DFT results

| Compound | Space group | Case | measured | Functional | Remark | Result |
|---|---|---|---|---|---|---|
| CaCu2O3 | Cmmm | - | - | DFT (PBEsol) | - | B0 118 GPa |
| NaScS2 | R3m | - | - | DFT (PBEsol) | - | static dielectric constant 15.9 |
| SrCaNH | R3m | - | - | RPA@r2SCAN | - | E_form -0.77 eV/atom |
| Ag2CdVTe4 | I-42m, No. 121 | - | - | r2SCAN meta-GGA | - | mean density of states in a window of roughly ±0.2 eV centred on EF 0.410 states/eV per atom; spin polarization ratio near the Fermi energy 79.79 %; largest local spin magnetic moment μ_spin 1.638 Bohr magnetons |
| Ga3AlN3P | P3m1 | - | - | DFT (PBEsol) | - | E_form -0.44 eV/atom |
| cubic Laves phase NbCo2 | - | (001) biaxial strain, ε∥ = +3%, ε⊥ = 0 | - | HSE06 hybrid DFT | - | lowest zone-center optical phonon frequency (negative if imaginary) -86.40 cm-1 |
| Y4Si3GeO14 | Pm, No. 6 | - | - | SOGGA11 | - | average ε∞ 3.176; static refractive index n(0) averaged over directions 1.782 |
| CuNO3 (copper(I) nitrate) | R-3c, No. 167 | - | - | DFT (PBEsol) | - | volume per atom 9.8 Å^3/atom |
| beta-molybdenum monoboride | Cmcm, No. 63 | +3.6% equibiaxial strain in (100) | unstrained MoB (I41/amd): volume = 10.23 Å³/atom (diffraction) | rev-vdW-DF2 | - | volume per atom 10.9 Å^3/atom |
| TaNbAl6 | P4/mmm, No. 123 | lattice fixed to that of TaNbW6 | - | BEEF-vdW | - | mean density of states in a window of roughly ±0.2 eV centred on EF 1.066 states/eV per atom |
| Cs2AlH5 | P4/mmm, No. 123 | - | - | SCAN | - | volume per atom 19.7 Å^3/atom |
| Rb2GeF4Br2 | I4/mmm, No. 139 | +0.75% equibiaxial strain in (100) | - | r2SCAN meta-GGA | - | cell parameter along the c axis 9.013 Å; crystal density 3.501 g/cm3; ⟨dNN⟩ 2.187 Å; shortest Rb–X distance (X in the first shell) 2.848 Å; d_max from Rb to its first coordination shell 2.856 Å; out-of-plane strain normal to (100) -0.411 % |
| Sr2Au2BiSb | P-4m2, No. 115 | - | - | DFT (PBEsol) | - | volume per atom 28.5 Å^3/atom |
| BiSeBr | P63mc | +1.5% biaxial strain in the (0001) plane | BiSeBr (Pnma): highest zone-centre phonon = 180 cm⁻¹ (film, Raman) | HSE06+D3 | without LO-TO splitting | top zone-centre optical mode 185 cm-1 |
| SrCo2Ge2 | I4/mmm, No. 139 | - | - | r2SCAN meta-GGA | - | volume per atom 17.5 Å^3/atom |
| KCaAt3 | P63/mmc, No. 194 | - | - | DFT (PBEsol) | without LO-TO splitting | top zone-centre optical mode 230 cm-1 |
| Hf2NbRh6Zn3 | Immm | - | - | r2SCAN meta-GGA | - | B0 208 GPa |
| Sc4HfZrIn2 | I4/mmm, No. 139 | - | - | r2SCAN meta-GGA | - | E_form -0.30 eV/atom |
| AgZn2AlS3O | Cm, No. 8 | - | - | r2SCAN meta-GGA | - | volume per atom 18.0 Å^3/atom |
| ZrSSe | R-3m, No. 166 | lattice fixed to that of PtSSe | - | r2SCAN+D3(BJ) | without LO-TO splitting | top zone-centre optical mode 372 cm-1 |
| MgCdZn2Se2S2 | C2, No. 5 | -0.75% equibiaxial strain in (001) | - | DFT (PBEsol) | - | lowest zone-center optical phonon frequency (negative if imaginary) 62.70 cm-1 |
| Li3TaSe2Te2 | Cmm2, No. 35 | - | - | DFT (PBEsol) | - | volume per atom 32.1 Å^3/atom |
| Ti6AuTe2 | P-62m | - | - | r2SCAN meta-GGA | - | volume per atom 18.4 Å^3/atom |
| LiNaHgF6 | P312, No. 149 | - | - | HISS+SOC | doubtful | theoretical band gap 1.21 eV |
| Al5P3As2 | Imm2 | - | - | HSE06 hybrid DFT | - | theoretical Eg (direct) 2.174 eV; directional harmonic mean hole mass ⟨1/mh*⟩⁻¹ 0.353 mₑ |
| Ca4AsSeSCl | I-4m2, No. 119 | uniaxial strain ∥ [100]: +0.5% | - | HSE06 hybrid DFT | - | theoretical Eg (direct) 2.274 eV |
| SrP3 | C2/m, No. 12 | - | - | r2SCAN meta-GGA | without LO-TO splitting | top zone-centre optical mode 455 cm-1 |
| Si7C | Pmm2, No. 25 | uniaxial strain ∥ [010]: -1.2% | - | GFN1-xTB (tight binding) | - | ΔE vs. the undeformed cell 1.304 meV atom⁻¹; tension-positive uniaxial stress -1.852 GPa |
| Cs2HgClBr3 | Immm, No. 71 | +0.5% equibiaxial strain in (100) | - | r2SCAN+rVV10+SOC | - | ΔE vs. the undeformed cell 0.215 meV atom⁻¹; average in-plane stress (tensile positive) 0.185 GPa |
| wurtzite aluminum arsenide | - | 4 GPa | AlAs (zinc blende, F-43m) at ambient pressure: smallest direct gap = 3.03 eV (300 K) | GAM | - | theoretical Eg (direct) 1.944 eV |
| NbPt2S2Se4 | P3m1 | - | - | revTPSS | doubtful: it includes the strain energy of another functional's geometry | E_form -0.48 eV/atom |
| TiAs2O6Br2 | P-3 | - | - | SCAN0 | doubtful: the cells may differ in a second way, such as a distortion that only some of them made, so their differences needn't come from the stated change | theoretical band gap 3.57 eV |